Computed values

- monoclinic Se6S (space group No. 5): HSE theoretical band gap 2.56 eV
- Mo4SiSe8 (space group F-43m): r²SCAN electronic permittivity by r2SCAN 11.74
- tetragonal Hf5Au10Zn3In2 (space group No. 139): r²SCAN shear modulus 24 GPa, Young's modulus 69 GPa
- orthorhombic Y4RhSe3 (space group No. 65): r²SCAN shear modulus 38 GPa, Young's modulus 96 GPa
- monoclinic Ba3LaPd4 (space group No. 11): r²SCAN bulk modulus 36 GPa
- hexagonal Hf2AlB6 (space group No. 191): r²SCAN shear modulus 163 GPa, Young's modulus 395 GPa
- orthorhombic Sc2CuAs (space group No. 59): r²SCAN net magnetic moment 0.00 μB/atom
- tetragonal Hf6Al3Ge7Te2 (space group No. 119): r2SCAN+rVV10 volume 18.7 Å³/atom
- Rb31SrLaTi7O32 (space group P1), (011) surface: r²SCAN surface energy 0.38 J/m2
- tetragonal Hg3Zn3Se4S2 (space group No. 113): r2SCAN+rVV10 volume 24.1 Å³/atom
- LaBi10CuTa4O28 (space group P1), (001) surface: r²SCAN surface energy 0.50 J/m2
- hexagonal CsScO2 (space group No. 194): r²SCAN shear modulus 54 GPa, Young's modulus 138 GPa
- Zn4Te3Se (space group P-43m): HSE theoretical band gap 2.09 eV
- orthorhombic CdIn2GeP4 (space group No. 31), (210) face: r2SCAN+rVV10 surface energy 0.75 J/m2
- BaMgPF (space group P4/nmm): HSE theoretical least direct gap 2.46 eV, theoretical band gap with spin-orbit coupling 2.43 eV
- perovskite NaZnF3: HSE formation energy -2.66 eV/atom; vs experiment: formation enthalpy -1341 kJ/mol (powder, 298 K, quantitative DTA of the reaction NaF + ZnF2)